Within PBEsol, a (101) film of Sr2Sb2Te (about 12 Å thick (on the ordered crystal's own axes), with As for the outermost Sb) is found to have a calculated band gap of 0.00 eV.
The (11-20) surface of Au2In2SnBi [R3m] (6.9 Å film) was studied in r2SCAN, where its calculated band gap equals 0.00 eV.
The (100) surface of Sc2InN3 [P4/nmm] (9.6 Å film) was studied in HSE06, where its calculated band gap equals 0.85 eV.
The (10-10) surface of MgLaAu2Zn2 [P-3m1] (15.5 Å film) was studied in AM05, where its calculated band gap equals 0.00 eV.
the AgPdPtB(11-20) surface [R3m] (film thickness 9.2 Å) was studied in PBEsol, where its calculated band gap equals 0.00 eV.
the MoAl2O6(001) surface [P4_2/mnm] (film thickness 4.3 Å) was studied in PBEsol, where its calculated band gap equals 1.74 eV.
Within r2SCAN, the (010) surface of HfIrAl2 [Cmcm] (14.3 Å film) is found to have a calculated band gap of 0.00 eV.
Within HSE06, the (11-20) surface of Sn2Ge3C [P3m1] (3.9 Å film) is found to have a calculated band gap of 0.86 eV.
Within TASK, NbRu3Ge2 [P4/mmm] is found to have a calculated band gap of 0.00 eV.
Within PBEsol, the Cd3Mg2Se2Te3(010) surface [Imm2] (film thickness 4.5 Å) is found to have a calculated band gap of 1.92 eV.
Within HISS, the Ni4TiMg3(110) surface [P4/mmm] (film thickness 10.5 Å) is found to have a calculated band gap of 0.00 eV.
the Pb4SSe2Te(110) surface [P4/mmm] (film thickness 6.2 Å) was studied in HSE06, where its calculated band gap equals 1.50 eV.
Within HSE06, the PdPt(11-20) surface [P-6m2] (film thickness 4.1 Å) is found to have a calculated band gap of 0.00 eV.
ZnSn2O3 [Pmn2_1] was studied in WC, where its calculated band gap equals 1.18 eV.
Within HSE06, the gamma′-AlPt3(311) surface (film thickness 3.5 Å) is found to have a calculated band gap of 0.00 eV.
Within LDA, a 2D slab of Hf3S2Se3Te [Cm] (1 layer thick) (remark: doubtful: the gap is so narrow that the bands may be crossed or inverted) is found to have a calculated band gap of 0.12 eV.
Within HSE06, the AlGa2Sb3(10-10) surface [P6_3mc] (film thickness 11.2 Å) is found to have a calculated band gap of 1.07 eV.
The (110) surface of Fe2CuAl3 [P4/mmm] (4.1 Å film) was studied in PBEsol, where its calculated band gap equals 0.00 eV.
HfZr2TiSe8 [C2/m] was studied in HSE06+D3, where its calculated band gap equals 0.66 eV.
Within HSE06, the (100) surface of GaAlNAs [Pmn21] (5.2 Å film) is found to have a calculated band gap of 1.60 eV.
Within PBEsol, the L12 Al3Yb(311) surface (film thickness 7.6 Å) is found to have a calculated band gap of 0.00 eV. Experiment gives bulk Al3Yb (Pm-3m) a band gap of 0 eV (a metal, no gap).
Within r²SCAN+D3(BJ)-ATM, the CuTiZr2(110) surface [P4/mmm] (film thickness 10.8 Å) is found to have a calculated band gap of 0.00 eV.
CuNi2Hf [I4/mmm] was studied in PBEsol, where its calculated band gap equals 0.00 eV.
Sn2CdBeAs4 [C2] was studied in EV93, where its calculated band gap equals 0.50 eV.
CuAu2Y3Mg3 [P-62m] was studied in HSE06, where its calculated band gap equals 0.00 eV.
Within PBEsol, the Al3AgY4(110) surface [P4/mmm] (film thickness 5.0 Å) is found to have a calculated band gap of 0.00 eV.
Within HSE06, the Sn2Ga3PtY3(10-10) surface [P-62m] (film thickness 6.3 Å) is found to have a calculated band gap of 0.00 eV.
Within PBEsol, the SnCaS2(101) surface [P4/nmm] (film thickness 7.6 Å) is found to have a calculated band gap of 1.25 eV.
Within r²SCAN+D4, the (100) surface of La2AlSi [P21/m] (11.7 Å film) is found to have a calculated band gap of 0.00 eV.
The (010) surface of NaLiTe [Pnma] (9.1 Å film) was studied in GW (G0W0@PBEsol), where its calculated band gap equals 3.68 eV.
Sn3Ni2 [P6_3/mmc] was studied in PBEsol, where its calculated band gap equals 0.00 eV.
Within HSE06, the AuTi2(001) surface [I4/mmm] (film thickness 5.6 Å) is found to have a calculated band gap of 0.00 eV.